DFT results

Within r2SCAN with the RPA's correction, a neutral vacancy on the oxygen sublattice in Ruddlesden-Popper Sr₂TiO₄ is found to have a vacancy formation energy for the most electronegative species with RPA correction of 5.58 eV.
CdAlSbTe (R3m) was studied in r2SCAN+rVV10, where its theoretical density equals 4.96 g/cm^3, its formation energy ΔEcp relative to the most competing phases equals 201 meV atom⁻¹, its E_coh equals 2.77 eV per atom and its DOS at EF equals 0.14 per eV per atom.
Zr₁₅NbO₃₂ (P1) was studied in r2SCAN meta-GGA (remark: the magnetic order is undecided), where its magnetization M equals 0.02 μ_B/atom.
Within r2SCAN meta-GGA, NdZrIr (P4/nmm) (remark: 4f levels left out) is found to have a calculated Eg of 0.00 eV.
Within r2SCAN+U, a neutral vacancy on the oxygen sublattice in CaCu₂V₂O₈ (P2₁/c) is found to have a M_tot(with vacancy) − M_tot(pristine) of 0.38 μB.
the ZrZn₂Ge(111) surface (P4/mmm) was studied in r2SCAN meta-GGA, where its specific surface energy equals 1.17 J/m².
Within r2SCAN+rVV10, spinel Y₂CdS₄ is found to have an incompressibility of 70 GPa.
When NdFeO3 (Pnma) is measured, the density is 7.007 g/cm³ (perovskite, from unit-cell volume). Within r2SCAN meta-GGA, NdFeO3 (Pnma) is found to have a theoretical density of 6.94 g/cm^3 and a formation energy ΔEcp relative to the most competing phases of -25 meV atom⁻¹.
Mn₃Ga₂Al₂ (P4/mmm) was studied in r2SCAN meta-GGA, where its heat of formation equals -0.25 eV per atom.
The (011̄) face of Zn₁₂Ge₅O₂₁(SO₃) (P1) was studied in r2SCAN meta-GGA (remark: perhaps lowered by a distortion), where its specific surface energy equals 0.86 J/m².
CuAlSiSe₄ (I4̄) was studied in the study of doping limits (r2SCAN+rVV10, against HSE06's band edges), where its n-type Fermi-level pinning position below the conduction band edge equals 1.509 eV and its p-type pinning energy relative to the VBM equals 0.39 eV.
Within r2SCAN+rVV10, against HSE06's band edges, Sb on Se's site in δ-GaSe (P63mc) is found to have an acceptor charge transition level referenced to the VBM of 0.16 eV and a distance of the deepest charge transition level from the closer band edge of 0.16 eV.
Experiment gives ZrSeS (alloy, P-3m1) a band gap of 1.32 eV (optical absorption). ZrSeS (P3m1) was studied in G₀W₀@r2SCAN, where its calculated G₀W₀ gap equals 1.62 eV.
Cd8Zn3ReTe12 (P1) was studied in r2SCAN+rVV10, where its volume per atom equals 32.2 Å³/atom.
Na5UO2(HSO4)(SO4)3·H2O (P-1) was studied in r2SCAN+rVV10, where its theoretical density equals 3.40 g/cm^3, its formation energy ΔEcp relative to the most competing phases equals 0 meV atom⁻¹ and its E_coh equals 4.61 eV per atom.
CoGaAl (Pnma) was studied in r2SCAN meta-GGA, where its heat of formation equals -0.26 eV per atom.